Relaxed structures from a DFT study of interstitial Fe in GeSe2 (I-42d)

They can include metastable forms and reference structures, such as a clean host or a free molecule. Learned potentials proposed many of the starting structures, and made any amorphous part.

A periodic cell (FeGe32Se64, charge +2, atomic moments summing to 3.7 μB), relaxed in r2SCAN+rVV10:
97
Lattice="0 -11.5864 -9.6418 -11.5864 0 -9.6418 11.5864 0 -9.6418" pbc="T T T"
Se -1.415 -10.125 -25.271
Se -4.329 -10.12 -22.874
Se 1.464 -10.118 -22.875
Se -1.458 -7.213 -22.933
Ge -2.892 -11.571 -21.665
Ge 2.899 -11.583 -21.69
Ge 2.901 -5.796 -21.69
Se -1.385 -4.348 -20.602
Se 4.401 -10.161 -20.507
Se -7.263 -10.14 -20.484
Se -1.43 -10.132 -20.483
Se -4.287 -7.229 -20.475
Se 1.397 -7.218 -20.51
Ge -5.802 -11.575 -19.289
Ge 0.014 -11.576 -19.278
Ge 5.787 -5.803 -19.278
Ge 5.78 -11.568 -19.219
Ge 0.024 -5.809 -19.219
Se -10.163 -10.192 -18.063
Se -4.36 -10.105 -18.108
Se 1.448 -10.117 -18.081
Se 4.352 -7.26 -18.077
Se -7.213 -7.185 -18.061
Se 1.441 -4.289 -18.093
Se 7.252 -10.161 -18.039
Se -1.45 -7.213 -18.037
Se -4.343 -4.401 -17.961
Se -1.446 -1.39 -17.959
Ge -11.58 -8.69 -16.873
Ge -5.795 -8.689 -16.874
Ge 0.016 -8.686 -16.859
Ge 5.784 -8.694 -16.859
Ge 0.008 -2.96 -16.774
Ge -5.796 -2.833 -16.773
Se -7.258 -10.129 -15.694
Se -1.466 -10.124 -15.703
Se 4.355 -10.14 -15.652
Se -10.119 -7.251 -15.689
Se 7.261 -7.255 -15.698
Se 4.332 -4.333 -15.686
Se -4.376 -7.255 -15.628
Se 1.445 -7.243 -15.648
Se -1.488 -4.369 -15.625
Se -7.212 -4.334 -15.639
Se 1.422 -1.459 -15.636
Se -4.302 -1.424 -15.621
Ge -8.686 -8.689 -14.465
Ge -2.883 -8.684 -14.471
Ge 2.902 -8.692 -14.465
Ge 8.682 -8.695 -14.469
Ge 2.904 -2.906 -14.455
Ge -2.893 -2.897 -14.385
Se -4.329 -10.164 -13.289
Se 1.455 -10.143 -13.274
Se 4.345 -7.235 -13.277
Se -10.117 -4.376 -13.297
Se 7.223 -4.299 -13.297
Se 4.332 -1.412 -13.3
Se -7.249 -7.257 -13.237
Se -1.458 -7.257 -13.238
Se -4.341 -4.357 -13.226
Se 1.466 -4.322 -13.22
Se -7.253 -1.467 -13.222
Se -1.445 -1.434 -13.228
Ge -2.831 -11.582 -12.151
Ge 8.631 -5.797 -12.15
Ge 2.894 -11.575 -12.061
Ge 2.903 -5.806 -12.063
Ge -2.895 -5.81 -12.024
Se 7.184 -1.444 -10.962
Se 4.371 -4.336 -10.885
Se -10.163 -1.459 -10.886
Se -1.503 -10.149 -10.831
Se -4.36 -7.248 -10.845
Se 1.47 -7.24 -10.847
Se -7.269 -4.359 -10.818
Se -1.444 -4.366 -10.836
Se -4.347 -1.428 -10.838
Se 1.48 -1.433 -10.821
Ge 0.016 -11.572 -9.707
Ge 5.782 -5.807 -9.707
Ge 0.015 -5.804 -9.647
Fe 8.693 -2.896 -9.642
Se -1.428 -7.271 -8.462
Se 1.455 -4.359 -8.441
Se -4.362 -4.349 -8.445
Se 4.36 -1.499 -8.448
Se -7.241 -1.431 -8.437
Se -1.424 -1.442 -8.443
Ge -5.804 -2.897 -7.254
Ge 0.018 -2.898 -7.255
Se -1.433 -4.347 -6.057
Se -4.356 -1.446 -6.055
Se 1.465 -1.46 -6.043
Ge -2.893 -2.896 -4.899
Ge 2.897 -2.885 -4.813
Se -1.422 -1.491 -3.658

A periodic cell (FeGe32Se64, atomic moments summing to 2.2 μB), relaxed in r2SCAN+rVV10:
97
Lattice="0 -11.5864 -9.6418 -11.5864 0 -9.6418 11.5864 0 -9.6418" pbc="T T T"
Se -1.427 -10.122 -25.278
Ge -2.85 -8.665 -24.065
Se 1.483 -10.154 -22.961
Se -4.297 -10.1 -22.854
Se -1.427 -7.179 -22.882
Ge -2.87 -11.565 -21.652
Ge 2.909 -11.558 -21.699
Ge 2.952 -5.927 -21.692
Se -1.528 -4.137 -20.628
Se -7.279 -10.144 -20.489
Se -1.42 -10.121 -20.46
Se 4.324 -10.106 -20.458
Se -4.285 -7.154 -20.506
Se 1.7 -7.431 -20.421
Ge 0.046 -5.856 -19.44
Ge -5.809 -11.571 -19.297
Ge 0.031 -11.562 -19.263
Ge 5.763 -11.565 -19.262
Ge 5.794 -5.826 -19.263
Se -10.192 -10.214 -18.099
Se 7.254 -10.179 -18.055
Se -4.354 -10.096 -18.145
Se -7.185 -7.158 -18.078
Se -1.413 -7.229 -18.062
Se 1.417 -4.317 -18.124
Se 1.446 -10.139 -18.013
Se 4.385 -7.285 -18.03
Se -1.518 -1.441 -17.956
Se -4.278 -4.338 -17.94
Ge -11.576 -8.712 -16.889
Ge -5.777 -8.669 -16.904
Ge -0.01 -8.66 -16.855
Ge 5.829 -8.721 -16.83
Ge 0.011 -2.974 -16.833
Ge -5.784 -2.856 -16.76
Se -7.251 -10.137 -15.775
Se -10.106 -7.272 -15.727
Se 7.286 -7.263 -15.666
Se -4.335 -7.245 -15.676
Se 1.475 -7.242 -15.657
Se 4.317 -4.314 -15.685
Se 4.376 -10.151 -15.623
Se -1.436 -10.128 -15.642
Se -1.469 -4.371 -15.608
Se -7.22 -4.348 -15.606
Se 1.399 -1.457 -15.616
Se -4.337 -1.429 -15.551
Ge -8.657 -8.707 -14.514
Ge -2.891 -8.684 -14.472
Ge 2.909 -8.691 -14.46
Ge 2.898 -2.867 -14.458
Ge -8.715 -2.957 -14.399
Ge -2.871 -2.902 -14.388
Se -7.181 -7.247 -13.385
Se 7.187 -4.343 -13.425
Se -4.368 -10.111 -13.285
Se 1.456 -10.133 -13.263
Se 4.362 -7.252 -13.256
Se 4.348 -1.409 -13.275
Se -1.459 -7.264 -13.227
Se -10.121 -4.463 -13.222
Se -4.324 -4.338 -13.187
Se 1.495 -4.329 -13.223
Se -7.29 -1.482 -13.207
Se -1.435 -1.44 -13.203
Ge -2.903 -11.582 -12.156
Ge 2.946 -5.786 -12.05
Ge 8.665 -5.682 -12.139
Ge -2.893 -5.819 -12.014
Se 7.143 -1.461 -10.993
Se -1.513 -10.177 -10.854
Se -7.227 -4.42 -10.864
Se 4.379 -4.312 -10.857
Se -10.188 -1.476 -10.867
Se -4.338 -7.265 -10.818
Se 1.502 -7.233 -10.846
Se -1.438 -4.375 -10.826
Se -4.342 -1.419 -10.84
Se 1.479 -1.411 -10.834
Ge 5.844 -5.741 -9.664
Fe 8.606 -2.816 -9.694
Ge 11.526 -0.042 -9.674
Ge 0.038 -5.807 -9.649
Se -1.413 -7.267 -8.469
Se -7.253 -1.452 -8.481
Se -4.367 -4.353 -8.433
Se 1.465 -4.349 -8.444
Se 4.378 -1.498 -8.434
Se -1.407 -1.444 -8.441
Ge -5.82 -2.893 -7.264
Ge 0.023 -2.903 -7.241
Se -1.447 -4.338 -6.07
Se -4.353 -1.43 -6.114
Se 1.467 -1.496 -5.991
Ge -2.922 -2.885 -4.919
Se -1.472 -1.414 -3.745
Ge 2.858 -0.009 -2.395

A periodic cell (FeGe32Se64, charge -4, atomic moments summing to 3.6 μB), relaxed in r2SCAN+rVV10:
97
Lattice="0 -11.5864 -9.6418 -11.5864 0 -9.6418 11.5864 0 -9.6418" pbc="T T T"
Ge -0.028 -8.773 -26.39
Se -1.527 -10.122 -25.158
Ge 2.852 -8.812 -23.975
Ge -2.835 -8.61 -23.839
Se -4.295 -10.2 -22.809
Se 1.457 -10.208 -22.659
Se -1.598 -7.199 -22.5
Ge -3.061 -5.871 -20.896
Se -7.184 -10.277 -20.545
Se 1.533 -7.187 -20.496
Se -4.891 -7.419 -20.439
Se -1.469 -10.216 -20.313
Se 4.303 -10.083 -20.336
Se -0.82 -3.898 -20.083
Ge 11.392 -11.481 -19.279
Ge 5.9 -11.447 -19.235
Ge 5.84 -5.803 -19.231
Ge 0.408 -5.616 -19.089
Ge -6.008 -6.061 -18.727
Se -3.993 -3.97 -18.396
Se -1.27 -7.111 -18.183
Se -10.199 -10.142 -18.067
Se -7.706 -7.818 -18.091
Se -1.935 -0.81 -18.064
Se 1.421 -10.187 -17.976
Se 7.329 -10.024 -17.98
Se 4.416 -7.238 -18.002
Se -4.48 -10.308 -17.914
Fe -1.747 -3.156 -17.946
Se 1.976 -4.76 -17.556
Ge 0.627 -2.772 -17.299
Ge -5.465 -2.856 -16.972
Ge -6.075 -8.868 -16.858
Ge -0.022 -8.65 -16.89
Ge 5.868 -8.637 -16.742
Ge 5.8 -2.93 -16.748
Se -4.523 -7.226 -15.964
Se -7.053 -4.383 -15.964
Se -1.238 -4.135 -15.76
Se -1.551 -10.044 -15.744
Se 4.402 -10.145 -15.645
Se 1.444 -7.348 -15.562
Se -4.346 -1.405 -15.459
Se 1.673 -1.445 -15.528
Se -7.284 -10.323 -15.413
Se -10.255 -7.359 -15.421
Se 7.216 -7.22 -15.416
Se 4.484 -4.344 -15.395
Ge -3.046 -8.547 -14.655
Ge -8.489 -3.014 -14.602
Ge -2.759 -2.87 -14.474
Ge 2.9 -8.795 -14.385
Ge 2.952 -2.914 -14.265
Ge 8.604 -3.012 -14.217
Se -4.369 -10.033 -13.374
Se -1.554 -7.139 -13.448
Se -9.948 -4.425 -13.363
Se 1.477 -10.304 -13.268
Se -7.191 -7.333 -13.292
Se 1.463 -4.463 -13.261
Se -4.288 -4.273 -13.27
Se -7.224 -1.527 -13.255
Se 4.288 -7.387 -13.09
Se -1.378 -1.472 -13.13
Se 7.249 -4.36 -12.922
Se 4.406 -1.606 -12.901
Ge -2.856 -11.4 -12.16
Ge -8.559 -5.846 -12.072
Ge -2.928 -5.781 -12.082
Ge -8.727 -0.163 -11.967
Ge -2.872 -0.053 -11.953
Ge 2.857 -5.864 -11.914
Ge 2.954 -0.058 -11.86
Se -1.327 -9.954 -11.107
Se 7.212 -1.22 -11.019
Se 1.275 -7.34 -10.888
Se -7.118 -4.38 -10.898
Se -4.317 -7.242 -10.828
Se -1.482 -4.422 -10.78
Se -4.309 -1.526 -10.776
Se -10.297 -1.502 -10.722
Se 1.505 -1.501 -10.643
Se 4.168 -4.561 -10.535
Ge -0.072 -5.912 -9.577
Ge -5.819 -0.122 -9.598
Ge -0.008 -0.085 -9.503
Se 1.367 -4.463 -8.369
Se -7.261 -1.6 -8.419
Se 4.562 -1.398 -8.403
Se -1.488 -7.3 -8.284
Se -4.34 -4.376 -8.334
Se -1.453 -1.522 -8.283
Ge -0.05 -3.037 -7.101
Se 1.517 -1.597 -6.052
Se -4.276 -1.533 -5.96
Se -1.462 -4.416 -5.79
Se -1.489 -1.378 -3.666

A periodic cell (FeGe32Se64, charge -3, atomic moments summing to 1.3 μB), relaxed in r2SCAN+rVV10:
97
Lattice="0 -11.5864 -9.6418 -11.5864 0 -9.6418 11.5864 0 -9.6418" pbc="T T T"
Ge -0.026 -8.702 -26.45
Se -1.515 -10.067 -25.207
Ge 2.868 -8.751 -24.07
Ge -2.836 -8.564 -23.903
Se 1.442 -10.176 -22.812
Se -4.285 -10.103 -22.792
Se -1.535 -7.107 -22.631
Ge -2.852 -11.582 -21.626
Ge -3 -5.724 -21.192
Se -7.253 -10.253 -20.505
Se 1.533 -7.245 -20.549
Se -1.436 -10.16 -20.36
Se 4.298 -10.065 -20.429
Se -4.689 -7.249 -20.439
Se -0.975 -4.051 -20.084
Ge 5.841 -11.46 -19.285
Ge 11.422 -11.453 -19.286
Ge 5.828 -5.807 -19.255
Ge 0.367 -5.726 -19.136
Ge -5.931 -5.849 -18.835
Se -3.951 -3.821 -18.361
Se -7.567 -7.653 -18.194
Se -10.186 -10.047 -18.125
Se -1.26 -7.165 -18.116
Se -4.434 -10.222 -17.977
Se 1.473 -10.177 -17.993
Se 7.299 -10.046 -18.05
Se 4.403 -7.242 -18.018
Se -1.864 -0.842 -18.046
Fe -1.748 -3.149 -17.942
Se 1.953 -4.737 -17.689
Ge 0.376 -3.041 -17.144
Ge -5.993 -8.756 -16.915
Ge 0.019 -8.695 -16.856
Ge -5.487 -2.775 -16.921
Ge 5.861 -8.657 -16.785
Ge 5.821 -2.896 -16.815
Se -4.454 -7.181 -15.919
Se -7.059 -4.318 -15.907
Se -1.531 -10.062 -15.711
Se -1.455 -4.276 -15.745
Se 1.497 -1.48 -15.723
Se 4.402 -10.142 -15.645
Se -7.258 -10.233 -15.53
Se -10.221 -7.285 -15.523
Se 1.462 -7.349 -15.547
Se 7.225 -7.205 -15.506
Se 4.462 -4.304 -15.486
Se -4.354 -1.332 -15.413
Ge -3.005 -8.542 -14.629
Ge -8.531 -2.989 -14.568
Ge 2.94 -8.771 -14.369
Ge -2.818 -2.854 -14.438
Ge 2.878 -2.875 -14.415
Ge 8.649 -2.93 -14.326
Se -4.375 -10.02 -13.394
Se -1.537 -7.139 -13.395
Se -7.202 -7.285 -13.338
Se -10.003 -4.396 -13.335
Se 1.431 -4.402 -13.34
Se 1.49 -10.251 -13.231
Se -4.326 -4.237 -13.19
Se -7.238 -1.511 -13.235
Se -1.385 -1.437 -13.164
Se 4.313 -7.298 -13.137
Se 7.236 -4.298 -13.077
Se 4.336 -1.508 -13.125
Ge -2.879 -11.393 -12.16
Ge -8.588 -5.837 -12.093
Ge -2.926 -5.755 -12.064
Ge 2.872 -5.762 -11.994
Ge -8.737 -0.156 -11.967
Ge 2.921 -0.001 -11.972
Se -1.359 -9.948 -11.089
Se 7.176 -1.227 -11.051
Se 1.343 -7.246 -10.91
Se -7.156 -4.381 -10.891
Se -4.309 -7.238 -10.83
Se -1.462 -4.369 -10.808
Se -4.302 -1.456 -10.806
Se 4.213 -4.426 -10.675
Se -10.31 -1.475 -10.74
Se 1.506 -1.456 -10.741
Ge -0.026 -5.829 -9.61
Ge -5.798 -0.055 -9.614
Ge 0.03 -0.029 -9.561
Se -4.338 -4.36 -8.389
Se 1.418 -4.382 -8.404
Se -7.236 -1.539 -8.445
Se 4.514 -1.371 -8.4
Se -1.465 -7.218 -8.343
Se -1.42 -1.46 -8.345
Ge -0.009 -2.956 -7.156
Se -4.266 -1.472 -6.035
Se 1.516 -1.539 -6.022
Se -1.447 -4.353 -5.894
Se -1.481 -1.374 -3.634

A periodic cell (FeGe32Se64, charge -1, atomic moments summing to 2.8 μB), relaxed in r2SCAN+rVV10:
97
Lattice="0 -11.5864 -9.6418 -11.5864 0 -9.6418 11.5864 0 -9.6418" pbc="T T T"
Se -1.365 -10.16 -25.295
Ge -2.832 -8.703 -24.122
Ge 2.943 -8.688 -23.99
Se -4.259 -10.216 -22.99
Se -1.449 -7.233 -22.879
Se 1.499 -10.037 -22.698
Ge 2.874 -5.803 -21.65
Ge 2.944 -11.537 -21.562
Se -7.229 -10.119 -20.656
Se -1.457 -10.25 -20.607
Se -4.426 -7.237 -20.603
Se 1.383 -7.211 -20.491
Se -1.518 -4.341 -20.444
Se 4.359 -10.1 -20.326
Ge -5.734 -11.507 -19.446
Ge 5.823 -11.582 -19.202
Ge 5.745 -5.756 -19.193
Ge -0.001 -5.728 -19.228
Ge -0.029 -0.169 -19.227
Se -10.053 -10.125 -18.265
Se -1.483 -7.296 -18.202
Se -4.464 -4.416 -18.181
Se 1.37 -10.154 -18.057
Se -4.344 -10.129 -18.121
Se -7.277 -7.317 -18.139
Se 7.251 -10.16 -17.957
Se 4.336 -7.172 -17.926
Se 1.328 -4.336 -17.945
Se -1.398 -1.504 -17.928
Fe -8.5 -11.416 -16.95
Ge -11.482 -8.741 -16.858
Ge -0.084 -8.68 -16.898
Ge -5.73 -8.621 -16.885
Ge 5.787 -8.685 -16.816
Ge -0.121 -3.052 -16.362
Se -2 -4.737 -15.849
Se -1.52 -10.095 -15.65
Se -10.045 -7.293 -15.65
Se 1.353 -7.242 -15.683
Se -4.265 -7.138 -15.732
Se -7.313 -4.405 -15.715
Se 4.308 -10.119 -15.645
Se 7.264 -7.261 -15.629
Se 4.288 -4.152 -15.637
Se -4.428 -1.605 -15.617
Se 1.641 -1.065 -15.597
Se -7.094 -10.135 -15.535
Ge 2.815 -8.683 -14.496
Ge -3.028 -3.177 -14.491
Ge -2.929 -8.624 -14.434
Ge 8.653 -2.852 -14.449
Ge 2.917 -2.632 -14.412
Se 1.38 -4.198 -13.413
Se -1.461 -1.654 -13.448
Se 1.411 -10.147 -13.263
Se 4.223 -7.165 -13.345
Se -10.147 -4.379 -13.257
Se 7.224 -4.327 -13.272
Se -7.286 -1.463 -13.323
Se -4.354 -10.082 -13.213
Se -7.202 -7.193 -13.208
Se -1.513 -7.277 -13.103
Se -4.481 -4.36 -13.025
Se 4.419 -1.431 -13.017
Ge 2.767 -5.691 -12.18
Ge -2.828 -0.152 -12.211
Ge 8.675 -5.775 -12.059
Ge -2.892 -11.531 -12.014
Ge -2.984 -5.825 -11.944
Se 1.39 -7.177 -10.938
Se 4.244 -4.343 -10.91
Se -10.11 -1.517 -10.861
Se -4.344 -1.467 -10.95
Se -1.372 -10.19 -10.815
Se -1.52 -4.368 -10.773
Se -7.312 -4.348 -10.769
Se 1.46 -1.432 -10.811
Se 7.272 -1.402 -10.802
Se -4.373 -7.248 -10.655
Ge 5.676 -5.83 -9.751
Ge -0.03 -5.801 -9.633
Ge -0.034 -0.024 -9.646
Se -7.238 -1.405 -8.636
Se -1.378 -7.302 -8.391
Se 1.401 -4.357 -8.42
Se -4.408 -4.247 -8.413
Se -1.488 -1.454 -8.44
Se 4.34 -1.465 -8.441
Ge 5.738 -2.971 -7.26
Ge -0.045 -2.899 -7.234
Ge -5.819 -2.784 -7.201
Se -1.505 -4.31 -6.019
Se 1.422 -1.485 -6.034
Se -4.343 -1.363 -6.012
Ge 2.867 -2.947 -4.846
Se -1.489 -1.412 -3.609
Ge 2.855 -0.036 -2.451

A periodic cell (FeGe32Se64, charge +1, atomic moments summing to 2.9 μB), relaxed in r2SCAN+rVV10:
97
Lattice="0 -11.5864 -9.6418 -11.5864 0 -9.6418 11.5864 0 -9.6418" pbc="T T T"
Se -1.426 -10.134 -25.29
Se -4.34 -10.118 -22.877
Se 1.469 -10.119 -22.874
Se -1.449 -7.228 -22.95
Ge -2.895 -11.564 -21.673
Ge 2.914 -11.579 -21.689
Ge 2.885 -5.8 -21.69
Se -1.408 -4.298 -20.624
Se 4.416 -10.177 -20.496
Se -7.273 -10.135 -20.485
Se -1.433 -10.133 -20.482
Se -4.292 -7.205 -20.498
Se 1.38 -7.199 -20.497
Ge -5.813 -11.566 -19.286
Ge 0.022 -11.564 -19.278
Ge 5.777 -5.812 -19.276
Ge -0.016 -5.758 -19.248
Se -10.174 -10.203 -18.08
Se 7.255 -10.174 -18.057
Se -4.364 -10.106 -18.103
Se 1.458 -10.105 -18.084
Se 4.342 -7.27 -18.079
Se -7.2 -7.172 -18.08
Se -1.454 -7.201 -18.053
Se 1.416 -4.293 -18.07
Se -4.283 -4.376 -17.951
Se -1.504 -1.415 -17.948
Ge -11.577 -8.706 -16.878
Ge -5.798 -8.673 -16.882
Ge 0.012 -8.667 -16.878
Ge 5.787 -8.713 -16.878
Ge -5.773 -2.866 -16.779
Ge -0.017 -2.928 -16.776
Se -7.254 -10.119 -15.697
Se -1.457 -10.103 -15.703
Se 4.346 -10.141 -15.661
Se -10.121 -7.257 -15.695
Se 7.25 -7.274 -15.698
Se 1.453 -7.24 -15.659
Se 4.326 -4.34 -15.69
Se -4.365 -7.245 -15.649
Se -1.459 -4.367 -15.579
Se -7.221 -4.335 -15.63
Se 1.43 -1.458 -15.625
Se -4.334 -1.427 -15.577
Ge -8.685 -8.687 -14.465
Ge -2.887 -8.673 -14.471
Ge 2.901 -8.691 -14.464
Ge 8.687 -8.702 -14.47
Ge 2.909 -2.899 -14.455
Ge -2.894 -2.897 -14.385
Se -4.334 -10.148 -13.304
Se 1.45 -10.137 -13.268
Se 4.352 -7.241 -13.273
Se -10.127 -4.364 -13.282
Se 7.228 -4.329 -13.343
Se 4.342 -1.424 -13.284
Se -7.253 -7.253 -13.236
Se -1.446 -7.257 -13.238
Se -4.34 -4.356 -13.215
Se 1.482 -4.331 -13.224
Se -7.268 -1.457 -13.227
Se -1.448 -1.434 -13.219
Ge 8.666 -5.783 -12.155
Ge 2.922 -5.802 -12.052
Ge 2.876 -11.581 -12.049
Ge -2.893 -5.817 -12.031
Se 7.206 -1.497 -10.983
Se -1.495 -10.172 -10.855
Se 4.384 -4.337 -10.875
Se -10.175 -1.458 -10.873
Se -4.359 -7.245 -10.841
Se 1.481 -7.245 -10.847
Se -7.271 -4.369 -10.823
Se -1.441 -4.379 -10.833
Se -4.35 -1.412 -10.834
Se 1.479 -1.424 -10.827
Ge 5.831 -5.77 -9.676
Fe 8.694 -2.895 -9.651
Ge 11.554 -0.021 -9.674
Ge 0.026 -5.81 -9.646
Ge 5.818 -0.031 -9.61
Se -1.42 -7.268 -8.457
Se -4.373 -4.35 -8.448
Se 1.46 -4.354 -8.448
Se 4.385 -1.495 -8.431
Se -7.246 -1.433 -8.441
Se -1.412 -1.439 -8.447
Ge -5.813 -2.897 -7.253
Ge 0.027 -2.894 -7.254
Se -1.432 -4.341 -6.069
Se -4.357 -1.449 -6.067
Se 1.472 -1.451 -6.049
Ge -2.893 -2.894 -4.901
Ge 2.892 -2.891 -4.815
Se -1.427 -1.457 -3.704
Ge -2.866 -0.011 -2.51

A periodic cell (FeGe16Se32, charge -4, atomic moments summing to 3.6 μB), relaxed in r2SCAN+rVV10 with forces of up to 0.13 eV/Å left:
49
Lattice="-11.5864 0 0 0 -11.5864 0 -5.7932 -5.7932 9.6418" pbc="T T T"
Ge -5.813 -0.037 0.006
Ge -0.124 -5.811 0.053
Ge -5.795 -5.775 0.248
Se -7.272 -1.658 0.863
Se -1.298 -1.349 0.92
Se -4.193 -10.174 0.992
Se -10.198 -4.261 1.035
Se -10.144 -10.104 1.295
Se -1.559 -7.214 1.291
Se -7.082 -7.446 1.439
Se -4.567 -4.224 1.524
Ge -11.544 -2.758 2.28
Ge -5.563 -8.977 2.55
Ge -11.676 -8.631 2.551
Ge -6.112 -2.72 2.788
Se -3.527 -12.802 3.199
Se -6.896 -10.773 3.363
Se -7.743 -4.472 3.446
Se -10.185 -12.959 3.649
Se -12.82 -4.235 3.574
Se -10.361 -7.057 3.667
Se -13.01 -10.086 3.762
Se -4.27 -7.474 3.8
Ge -8.518 -8.591 4.41
Fe -5.537 -12.341 4.491
Ge -14.256 -14.313 4.729
Ge -8.874 -2.991 4.816
Ge -14.35 -8.712 5.386
Se -12.805 -6.674 5.728
Se -10.058 -10.034 5.869
Se -4.242 -4.102 5.868
Se -7.266 -7.098 5.973
Se -7.304 -13.184 6.077
Se -4.639 -10.722 6.082
Se -10.237 -4.268 6.244
Se -12.945 -13.088 6.282
Ge -8.771 -11.478 7.143
Ge -14.317 -5.57 7.072
Ge -8.646 -5.759 7.239
Ge -14.602 -11.801 7.388
Se -15.834 -7.087 8.13
Se -7.165 -15.839 8.414
Se -7.314 -10.146 8.439
Se -10.133 -7.205 8.39
Se -10.105 -12.905 8.497
Se -13.062 -15.837 8.6
Se -13.154 -10.279 8.556
Se -15.949 -13.168 8.808
Ge -17.193 -17.268 9.481

A periodic cell (FeGe16Se32, charge -4, atomic moments summing to 3.7 μB), relaxed in r2SCAN+rVV10 with forces of up to 0.13 eV/Å left:
49
Lattice="-11.5864 0 0 0 -11.5864 0 -5.7932 -5.7932 9.6418" pbc="T T T"
Ge -11.606 -5.861 0.383
Se -10.196 -10.1 0.843
Se -1.578 -1.557 0.915
Se -7.045 -1.532 1.003
Se -7.327 -7.231 1.164
Se -4.361 -4.393 1.152
Se -4.324 -10.077 1.348
Se -1.425 -7.45 1.559
Se -10.347 -4.282 1.587
Ge -5.734 -2.92 2.383
Ge -11.547 -9.123 2.501
Ge -5.837 -8.539 2.51
Ge -11.853 -2.629 2.744
Se -9.379 -12.518 3.062
Se -7.29 -10.263 3.324
Se -13.481 -4.402 3.459
Se -4.434 -13.022 3.704
Se -12.658 -10.777 3.733
Se -7.204 -4.256 3.668
Se -10.175 -7.596 3.76
Se -4.749 -6.963 3.827
Ge -2.869 -8.548 4.368
Ge -8.538 -14.061 4.591
Fe -11.239 -12.549 4.675
Ge -8.665 -9.062 4.837
Ge -3.059 -3 4.867
Se -10.456 -14.781 5.644
Se -4.343 -10 5.895
Se -13.095 -7.161 5.943
Se -13.241 -13.132 6.207
Se -7.042 -12.984 6.162
Se -10.114 -10.53 6.154
Se -7.326 -7.886 6.297
Se -4.415 -4.288 6.292
Ge -8.811 -5.852 6.553
Ge -14.683 -11.428 7.21
Ge -14.441 -5.828 7.263
Ge -8.583 -11.802 7.469
Se -7.297 -16.139 8.078
Se -13.041 -10.103 8.325
Se -10.063 -7.117 8.288
Se -15.926 -7.271 8.418
Se -13.009 -15.934 8.52
Se -15.93 -12.921 8.611
Se -10.162 -13.128 8.678
Se -7.308 -10.296 8.77
Ge -5.953 -5.857 9.474
Ge -11.407 -17.334 9.579
Ge -11.685 -11.566 9.634

A periodic cell (FeGe32Se64, charge -4, atomic moments summing to 3.7 μB), relaxed in r2SCAN+rVV10:
97
Lattice="0 -11.5864 -9.6418 -11.5864 0 -9.6418 11.5864 0 -9.6418" pbc="T T T"
Ge 0.007 -9.125 -26.494
Se -1.075 -10.781 -25.242
Ge 2.916 -8.918 -24.163
Se -4.25 -9.996 -23.038
Se -1.526 -7.172 -23.023
Se 1.55 -10.354 -22.781
Ge -2.873 -11.416 -21.855
Ge 2.857 -5.907 -21.75
Ge -2.869 -5.811 -21.721
Se -7.196 -10.177 -20.591
Se -1.332 -10.091 -20.586
Se -4.402 -7.184 -20.531
Se 1.344 -7.163 -20.455
Se -1.526 -4.296 -20.456
Se 4.332 -10.085 -20.279
Ge -5.7 -11.563 -19.385
Ge 0.014 -11.535 -19.268
Ge 5.752 -5.828 -19.341
Ge 0.013 -5.596 -19.205
Ge 5.879 -11.445 -19.105
Se -10.146 -10.164 -18.422
Se -1.536 -1.585 -18.423
Se 4.274 -7.231 -18.174
Se -4.397 -4.368 -18.158
Se -4.329 -10.098 -18.116
Se -7.233 -7.262 -18.139
Se -1.417 -7.183 -18.121
Se 1.413 -10.096 -17.993
Se 7.292 -10.003 -17.86
Se 1.329 -4.189 -17.881
Ge -5.733 -8.589 -16.886
Ge -5.738 -2.913 -16.873
Ge 0.009 -8.562 -16.841
Ge 5.725 -8.506 -16.772
Ge -0.168 -2.629 -16.601
Se 2.329 -0.827 -16.269
Se -1.769 -4.421 -15.858
Se -7.139 -10.193 -15.825
Se 4.239 -10.062 -15.764
Se -1.442 -10.041 -15.68
Se -10.179 -7.559 -15.686
Se -4.24 -7.124 -15.731
Se -7.226 -4.377 -15.733
Se 1.442 -7.167 -15.571
Se 4.401 -4.212 -15.647
Se -4.379 -1.47 -15.578
Se 6.758 -6.988 -15.381
Ge 8.702 -8.552 -14.97
Ge 3.136 -2.37 -14.731
Fe 0.43 -0.895 -14.749
Ge -2.907 -8.624 -14.477
Ge -8.683 -2.97 -14.509
Ge -2.953 -3.012 -14.466
Ge 8.63 -2.891 -14.474
Ge 2.887 -8.681 -14.401
Se 1.212 -3.165 -13.761
Se 1.443 -10.261 -13.354
Se -4.383 -10.116 -13.36
Se -10.131 -4.477 -13.387
Se -7.299 -7.419 -13.28
Se -7.243 -1.498 -13.336
Se -1.466 -7.24 -13.213
Se 7.226 -4.273 -13.179
Se -4.378 -4.325 -13.092
Se -1.488 -1.597 -13.123
Se 4.608 -1.385 -13.09
Se 4.171 -7.385 -12.987
Ge 2.452 -5.718 -12.284
Ge -2.937 -11.51 -12.084
Ge -2.91 -5.817 -11.996
Ge 3.084 -0.091 -11.88
Se -1.379 -10.133 -11.001
Se -7.282 -4.419 -10.962
Se 4.174 -4.409 -10.971
Se -10.118 -1.518 -10.968
Se -4.378 -7.292 -10.869
Se -4.183 -1.321 -10.921
Se 7.209 -1.303 -10.798
Se 1.483 -7.365 -10.653
Se -1.377 -4.533 -10.739
Se 1.544 -1.446 -10.644
Ge 5.663 -5.721 -9.772
Ge 11.532 -0.121 -9.774
Ge -0.071 -6.115 -9.488
Se -7.048 -1.652 -8.779
Se -4.294 -4.438 -8.568
Se -1.429 -1.428 -8.45
Se 1.333 -4.492 -8.388
Se 4.431 -1.406 -8.384
Se -1.514 -7.449 -8.101
Ge -5.706 -2.983 -7.346
Ge -0.032 -2.947 -7.255
Se -4.33 -1.468 -6.146
Se -1.514 -4.338 -6.033
Se 1.432 -1.524 -6.043
Se -1.532 -1.397 -3.672
Ge 2.909 -0.047 -2.474
